Computed values

Calculations on NbCo2Ga (space group P4/mmm) with MACE-MPA-0 (machine-learned potential) yield a B0 of 182 GPa. Calculations on rock-salt strontium sulphide (space group Fm-3m) (at 1 gigapascals) with DFT-PBEsol yield a B0 of 58 GPa. In the lab, SrS (Fm-3m) at ambient pressure shows a bulk modulus of 58 GPa. Calculations on NbMo3 (space group Cmmm) with DFT-PBEsol yield a B0 of 256 GPa. With PET-OMAD-S (machine-learned potential), we obtain for TlGaPAs (space group R3m) a B0 of 58 GPa. Calculations on ordered Ga0.5Al0.5N (space group P4/mmm) with DFT-PBEsol yield a B0 of 249 GPa. Calculations on rock-salt yttrium monosulphide with DFT-PBE yield a B0 of 95 GPa. In the lab, it shows a bulk modulus of 93 GPa (powder, high-pressure energy-dispersive XRD). Calculations on Al2PN (space group R3m) with DFT-PBEsol yield a B0 of 112 GPa. Calculations on Hf2TiC2N (space group P-3m1) with DFT-PBEsol yield a B0 of 260 GPa. Calculations on ordered K2Se0.5S0.5 (space group P4/mmm) with DFT (LDA) yield a B0 of 22 GPa. Calculations on NaNCO (space group R3m) (+2% biaxial strain in the (11-20) plane) with DFT-PBEsol yield a B0 of 22 GPa. Calculations on cadmium(II) telluride with PET-OMAD-S (machine-learned potential) yield a B0 of 41 GPa. In the lab, CdTe (F-43m) shows a bulk modulus of 42 GPa (cubic ZnS type, mean cation polyhedral modulus, equals crystal's by symmetry). With DFT-PBEsol, we obtain for IrHg2 (space group P4/mmm) a B0 of 130 GPa. With PET-MAD-S 1.6 (machine-learned potential), we obtain for alpha-molybdenum diboride (space group P6/mmm) (fixed NbB2 cell) a B0 of 161 GPa. Measurements on MoB2 (P6/mmm) find a bulk modulus of 317 GPa (powder, synchrotron XRD in a diamond anvil cell to 32.1 GPa). With PET-OMat-S (machine-learned potential), we obtain for InB3P4 (space group P-4m2) a B0 of 116 GPa. Calculations on ordered Sc0.5In0.5N (space group R3m) (+2.25% uniaxial strain parallel to [11-20]) with DFT-PBEsol yield a B0 of 137 GPa. Calculations on MoW2 (space group I4/mmm) (fixed NbW2 cell) with DFT-PBEsol yield a B0 of 263 GPa.